First-principles data

Q: What does PET-MAD-S 1.6 (machine-learned potential) give for a neutral Ru-on-Al antisite in RuCuAl4 in P4/mmm (24-atom cell, from the pure elements)?
A: The defect formation enthalpy ΔHf is 1.05 eV.

Measurements on SiO2 (P3121) find a formation enthalpy of -910.9 kJ/mol (298 K, Kubaschewski thermochemical tables).
Task: estimate the SevenNet-l3i5 (machine-learned potential) result for alpha-quartz SiO2 in P3121.
Answer: formation energy -2.79 eV per atom

Task: estimate the GGA-PBEsol result for the (110) face of InN in F-43m (3.5 Å slab).
Answer: E_vac − E_VBM 5.53 eV

Task: estimate the r²SCAN result for the (110) surface of chalcopyrite CdSnAs2 in I-42d (8.6 Å film).
Answer: specific surface energy 0.56 J m-2

Q: What does GGA-PBE give for SnGe4Si in P1?
A: The calculated energy of the lowest unoccupied state relative to the highest occupied state is 0.066 eV.

Experiment gives Te2Ti (P-3m1) a = 3.764 Å (CdI2 type, X-ray diffraction) and a density of 6.24 g/cm³.
Task: estimate the PBE+D3(BJ) result for CdI2-type Te2Ti.
Answer: cell length a 3.696 Å, lattice parameter c 6.370 Å, ρ_calc 6.677 g/cm³, average nearest-neighbour interatomic distance 2.748 Å and average spacing between adjacent layers 6.370 Å

Task: estimate the GGA-PBEsol result for the (010) face of Fe2O5Sr3 in Immm (3.8 Å slab).
Answer: average nearest-neighbour interatomic distance 2.059 Å, slab thickness d between the centres of the outermost atoms 2.872 Å and minimum atomic pair distance r_min 1.856 Å

Q: What does HSE give for a neutral Ga vacancy in GaO4ScZn in R3m (28-atom supercell)?
A: The calculated maximum gap around the Fermi energy is 3.261 eV, the calculated energy of the lowest unoccupied state relative to the highest occupied state is 0.057 eV, the total magnetization of the cell is 3 μB and the largest local magnetic moment (spin contribution) is 0.402 μB.

Q: What does PET-OMAD-S (machine-learned potential) give for the (110) face of beta-SiZr in Cmcm (3.5 Å slab)?
A: The specific surface energy is 2.40 J m-2.

Task: estimate the r²SCAN result for the (110) face of Cd3S2Se in Cmc2_1 (6.3 Å slab).
Answer: specific surface energy 0.41 J m-2

Task: estimate the r²SCAN result for ordered Si0.375Ge0.625 in P-43m.
Answer: volume per atom 21.8 Å^3/atom

Task: estimate the optB88-vdW result for Sn substituting for Sb in famatinite Cu3SbS4 in I-42m (1 in 4).
Answer: electronic density of states near the Fermi level (within about 0.4 eV) 0.346 states/eV per atom

In the lab, the (10-10) surface of OZn (P63mc) shows an ionisation energy of 7.82 eV ((10-10) face).
Task: estimate the DFT-LDA result for the (10-10) face of wurtzite OZn in P6_3mc (5.6 Å slab).
Answer: E_vac − E_VBM 6.23 eV

Task: estimate the DFT-LDA result for a neutral La vacancy in H5La2 in I4_1/amd (28-atom supercell).
Answer: electronic density of states near the Fermi level (within about 0.4 eV) 0.099 states/eV per atom

Task: estimate the r²SCAN result for the (100) face of ordered Zr0.5Ti0.5Si in P2_1/m (10.3 Å slab).
Answer: electronic density of states near the Fermi level (within about 0.2 eV) 0.525 states/eV per atom

Task: estimate the HSE06@PBE result for the (010) face of ordered Ga0.5Al0.5As in Cm (8.0 Å slab).
Answer: calculated lowest direct bandgap 2.327 eV